Calculated properties

| Crystal | Symmetry | System | Theory | Remark | Magnetic moment per atom [μ_B/atom] | observed |
|---|---|---|---|---|---|---|
| CoPt2Ni3 | Cm | (010) surface, 5.3 Å film | r2SCAN | doubtful: the cells may differ in a second way, such as a distortion that only some of them made, so their differences needn't come from the stated change | 0.9 | - |
| Ti4VFe5(101) surface | P4/mmm | 11.4 Å thin film | PBEsol | - | 0.0 | - |
| MgMn2Cl6 | C2/m | - | LDA | not the ground state | 1.1 | - |
| CrZrCN | R3m | (11-20) surface, 7.9 Å film | PBEsol | not the ground state; doubtful: the cells may be in different spin or electronic states, so their differences needn't come from the stated change | 0.0 | - |
| Ti6Fe2Co3Ir | I4mm | - | r2SCAN+rVV10 | doubtful | 0.3 | - |
| Co2PtNi2(110) surface | I4/mmm | 3.6 Å thin film | PBEsol | - | 1.1 | - |
| Co3Ni | Pm-3m | - | r2SCAN | - | 1.6 | - |
| VIr2(101) surface | I41/amd | 7.4 Å thin film | vdW-DF2 | - | 0.0 | - |
| MnSbO4 | P2/c | - | HLE17 | - | 0.7 | - |
| In2MnTeO8(100) surface | Cmmm | 9.9 Å thin film | r2SCAN+rVV10 | - | 0.1 | - |
| cerium monosilicide | Pnma | - | r2SCAN+SOC | - | 0.5 | saturation moment per atom = 0.875 μB (orthorhombic FeB-type, single crystal) |
| MnIr5 | Cmmm | (010) surface, 22.7 Å film | r2SCAN | - | 0.4 | - |
| Zr2Ti2CrN5 | I4mm | - | MS-B86bl | not the ground state | 0.2 | - |
| UPt | Cmcm | - | LDA | doubtful: this method may have relaxed the cell to another structure than the given one | 0.3 | saturation moment per atom = 0.1 μB (CrB type, approximate, magnetization) |
| CaV3O8(110) surface | C2/m | 4.7 Å thin film | r2SCAN+rVV10 | - | 0.1 | - |
| SrCuMnSe3 | Cmcm | (110) surface, 7.5 Å film | PBEsol | - | 0.7 | - |